First-principles data

C13H11N [#7] | r2SCAN | r2SCAN gap without the coupling 2.46 eV
Ba3CrO6 [Cmc21] | r2SCAN | r2SCAN gap without the coupling 0.94 eV
BaWS4 [P21/c] | r2SCAN | r2SCAN gap without the coupling 2.02 eV
TaNbO5 [Pnma] | r2SCAN | r2SCAN gap without the coupling 2.99 eV
AgBaSb [#160] | r2SCAN | r2SCAN gap without the coupling 0.19 eV
Rb2KMg2H7 [I4/mmm] | r2SCAN | r2SCAN gap without the coupling 3.94 eV
Li2PoBr6 [#162] | r2SCAN | r2SCAN gap without the coupling 3.08 eV
C17H12O4 [#2] | r2SCAN | r2SCAN gap without the coupling 2.79 eV
Cs2KLuCl6 [Fm-3m] | r2SCAN | r2SCAN gap without the coupling 6.08 eV
C22H18Br2N2O8 [#12] | r2SCAN | r2SCAN gap without the coupling 2.56 eV
C7H8N4S [#4] | r2SCAN | r2SCAN gap without the coupling 2.73 eV
RbAuBr2Cl [C2/m] | r2SCAN | r2SCAN gap without the coupling 0.36 eV
mercuric tellurite (HgTeO3) [#2] | r2SCAN | r2SCAN gap without the coupling 2.62 eV
Zn2BaRb2Se4 [#12] | r2SCAN | r2SCAN gap without the coupling 1.99 eV
β-lutetium disilicate | r2SCAN | r2SCAN gap without the coupling 5.31 eV; vs experiment: optical gap = 7.15 eV (10 K, exciton peak in synchrotron VUV luminescence excitation)
NbAgS4 [#1] | r2SCAN | r2SCAN gap without the coupling 1.41 eV
K3TeF [#221] | r2SCAN | r2SCAN gap without the coupling 3.23 eV
Hg2NaCsBr6 [#148] | r2SCAN | r2SCAN gap without the coupling 2.64 eV
NpAlMgO6 [#163] | r2SCAN | r2SCAN gap without the coupling 1.02 eV
In6Ba4O13 [#45] | r2SCAN | r2SCAN gap without the coupling 0.88 eV
Mg2Ca2GeSi [#99] | r2SCAN | r2SCAN gap without the coupling 0.29 eV
LiCa2NSe [P4/mmm] | r2SCAN | r2SCAN gap without the coupling 1.20 eV
Pb4SeCl6 [#8] | r2SCAN | r2SCAN gap without the coupling 2.48 eV
ZrCu2TeSe2 [#12] | r2SCAN | r2SCAN gap without the coupling 0.24 eV
AuFr2As [#63] | r2SCAN | r2SCAN gap without the coupling 0.96 eV
(H5O2)(BF4) [P21/c] | r2SCAN | r2SCAN gap without the coupling 7.83 eV
CdK2Br2F2 [#139] | r2SCAN | r2SCAN gap without the coupling 3.97 eV
CuKS [#62] | r2SCAN | r2SCAN gap without the coupling 1.92 eV
BaSnAs2O8 [#12] | r2SCAN | r2SCAN gap without the coupling 3.67 eV
Na3KRb2Br6 [#12] | r2SCAN | r2SCAN gap without the coupling 4.90 eV
MgCdTe2 [Cm] | r2SCAN | r2SCAN gap without the coupling 2.09 eV
In2ZnSeS3 [#10] | r2SCAN | r2SCAN gap without the coupling 1.67 eV